compound	space group	case	functional	remark	result	experimental value
trigonal ScVBr6	P-31m	lattice fixed to that of ScVCl6	HSE	-	calculated bandgap 0.00 eV	-
rock-salt BaSe	-	-	GGA-PBE	-	calculated Eg^dir 2.232 eV	smallest direct gap 3.66 eV (NaCl type, single crystal, 2 K, direct gap at X point)
CuGaS2	P4/mmm	-1.6% uniaxial strain along [001]	PBE+D3(BJ)	without LO-TO splitting	highest-frequency Γ mode without LO–TO splitting 358 1/cm	unstrained CuGaS2 (chalcopyrite, I-42d): highest zone-centre phonon 372 cm⁻¹ (Raman spectroscopy)
orthorhombic Ti3CoPd2Ge3	Amm2	-	PET-MAD-S 1.6 (machine-learned potential)	-	volume 14.8 Å3/atom	-
CoPdSi4	R-3m	-3% uniaxial strain along [0001]	r²SCAN	-	volume 14.0 Å3/atom	-
HgO	F-43m	-	GGA-PBEsol	-	volumetric mass density 10.14 g/cm³; average nearest-neighbor distance ⟨dNN⟩ 2.258 angstrom; cell parameter a 5.216 angstrom; ⟨d⟩ from the Hg site to its 4 NNs 2.258 angstrom	HgO (Pnma): density 11.14 g/cm³ (298 K)
rhombohedral In2GaAl2Sb5	R3m	under uniaxial strain of -0.5% in the [1-100] direction	PET-MAD-S 1.6 (machine-learned potential)	-	volume 31.5 Å3/atom	-
trigonal InAlN2	P3m1	under uniaxial strain of +1.5% in the [1-100] direction	GGA-PBEsol	-	conduction-band effective mass 0.14 m0	-